Task: estimate the DFT (r2SCAN) result for a random alloy of V3Se2Te2 in No. 12.
Answer: formation energy -0.8 eV atom⁻¹

Task: estimate the DFT (r2SCAN) result for Th3Au3Pb4 in I-43d.
Answer: formation energy -0.6 eV atom⁻¹

Q: What does r2SCAN+U+rVV10 give for MnV2Cl6 in No. 12?
A: The formation energy is -1.6 eV atom⁻¹.

Q: What does r2SCAN+rVV10 give for NaCl-type ThSb?
A: The formation energy is -1.1 eV atom⁻¹.

Task: estimate the r2SCAN+rVV10 result for Nb(HPO3)2 in No. 2.
Answer: formation energy -2.0 eV atom⁻¹

Q: What does DFT (r2SCAN) give for a random alloy of PdSe0.25S0.75 in P42/m?
A: The formation energy is -0.4 eV atom⁻¹.

Task: estimate the DFT (r2SCAN) result for α-FeP4 in P21/c.
Answer: formation energy -0.3 eV atom⁻¹

Q: What does r2SCAN+rVV10 give for Nb3TeCl7 in No. 164?
A: The formation energy is -1.5 eV atom⁻¹.

Task: estimate the DFT (r2SCAN) result for a random alloy of Zr0.733Y0.267Si in No. 63.
Answer: formation energy -0.9 eV atom⁻¹

Task: estimate the DFT (r2SCAN) result for a random alloy of MgW0.25Mo0.75O4 in No. 13.
Answer: formation energy -2.5 eV atom⁻¹

Task: estimate the DFT (r2SCAN) result for a random alloy of Ni0.254Rh0.746 in Fm-3m.
Answer: formation energy 0.0 eV atom⁻¹

Task: estimate the DFT (r2SCAN) result for bixbyite La2O3.
Answer: formation energy -3.7 eV atom⁻¹
In the lab, La2O3 (P-3m1) shows a formation enthalpy of -1797 kJ/mol.

Q: What does DFT (r2SCAN) give for Sn7GeO16 in No. 71?
A: The formation energy is -1.8 eV atom⁻¹.

Task: estimate the r2SCAN+rVV10 result for ScTeSe in Cmcm.
Answer: formation energy -1.4 eV atom⁻¹

Task: estimate the DFT (r2SCAN) result for Ba3GeO5 in No. 130.
Answer: formation energy -2.7 eV atom⁻¹

Q: What does DFT (r2SCAN) give for Ti2InC in P63/mmc?
A: The formation energy is -0.8 eV atom⁻¹.

Task: estimate the r2SCAN+rVV10 result for Mg2P2Se6 in C2/m.
Answer: formation energy -0.7 eV atom⁻¹

Task: estimate the r2SCAN+rVV10 result for MgHg2S3 in No. 36.
Answer: formation energy -0.7 eV atom⁻¹

Task: estimate the r2SCAN+rVV10 result for In3Te4 in No. 166.
Answer: formation energy -0.4 eV atom⁻¹

Task: estimate the r2SCAN+rVV10 result for InSbSe in No. 6.
Answer: formation energy -0.4 eV atom⁻¹

Task: estimate the DFT (r2SCAN) result for PbSb2O6-type SrSb2O6 in P-31m.
Answer: formation energy -2.1 eV atom⁻¹

Task: estimate the r2SCAN+rVV10 result for K2Na3SiP3 in No. 62.
Answer: formation energy -0.6 eV atom⁻¹

Q: What does r2SCAN+U give for LaCrTeO6 in No. 163?
A: The formation energy is -2.4 eV atom⁻¹.

Task: estimate the DFT (r2SCAN) result for Bi2O2(SO4) in No. 15.
Answer: formation energy -1.5 eV atom⁻¹

Task: estimate the r2SCAN+rVV10 result for a random alloy of Hf0.952Co0.048S2 in No. 164.
Answer: formation energy -1.7 eV atom⁻¹

Q: What does r2SCAN+rVV10 give for BaCaZn in No. 63?
A: The formation energy is -0.1 eV atom⁻¹.

Task: estimate the r2SCAN+rVV10 result for Sr3Ir in No. 63.
Answer: formation energy -0.1 eV atom⁻¹

Q: What does DFT (r2SCAN) give for a random alloy of AgGa0.5Al0.5O2 in No. 166?
A: The formation energy is -1.8 eV atom⁻¹.

Task: estimate the DFT (r2SCAN) result for a random alloy of Gd0.75Ho0.25TaO4 in P2/c.
Answer: formation energy -3.5 eV atom⁻¹

Task: estimate the DFT (r2SCAN) result for a random alloy of Cu2Si0.5Ge0.5Se3 in No. 9.
Answer: formation energy -0.3 eV atom⁻¹

Q: What does r2SCAN+U give for NiPdF6 in No. 148?
A: The formation energy is -1.8 eV atom⁻¹.

Task: estimate the DFT (r2SCAN) result for hafnon (HfSiO4).
Answer: formation energy -3.5 eV atom⁻¹
In the lab, it shows a formation enthalpy of -2050 kJ/mol (powder, 298 K, drop solution calorimetry).